Simulation summary

Calculations on thorium monoantimonide (Pm-3m) with r²SCAN yield a volume of 29 Å³/atom. When ThSb (Fm-3m) is measured, the volume is 31.52 Å³/atom (diffraction). With r²SCAN, we obtain for platinum vanadium oxide (PtVO4) (I41md) a largest atomic moment of 0.84 μB, a magnetisation of 0.00 T and a lead of parallel spins over the best other order of -6 meV per magnetic atom. Calculations on barium silver indium oxide (Ba2AgInO4) (P4/mmm) with AFQMC on cohesion (against r2SCAN) yield a correction by AFQMC to the cohesive energy of -0.08 eV per atom. Calculations on manganese gallium carbide (Mn3GaC) (Pm-3m) with r²SCAN yield a bulk modulus of 115 GPa. With r²SCAN, we obtain for Cu2Hg3P10 (R3m) an energy of formation of -0.1 eV/atom. With r²SCAN, we obtain for neodymium aluminum silicide (Nd2Al3Si) (P6/mmm) a bulk modulus of 77 GPa. With r2SCAN+rVV10, we obtain for HgInAsSe (P-4m2) a shear modulus of 18 GPa and a Young's modulus of 48 GPa. With r²SCAN, we obtain for As2Gd3Te (P-3m1) a density of 7.67 g/cm³, an energy above competing phases of -9 meV/atom, a cohesive energy of 5.09 eV/atom and a states at Fermi level of 0.30 per eV per atom. Calculations on Cd2ZnTe2Se (Cmc21) with r2SCAN+rVV10 yield a computed least direct gap of 1.32 eV. With r2SCAN+rVV10, we obtain for gallium selenide (Ga3Se) (R-3m) a bulk modulus of 59 GPa. Calculations on zinc-blende AlP (F-43m) with r2SCAN+rVV10 yield an energy of formation of -0.7 eV/atom. As measured, it has a formation enthalpy of -164.4 kJ/mol, or -0.8519 eV/atom (zincblende, 298.15 K). With r²SCAN, we obtain for the Mn-Co-Ga compound Mn3Co4Ga (R-3m) a shear modulus of 107 GPa and a Young's modulus of 267 GPa.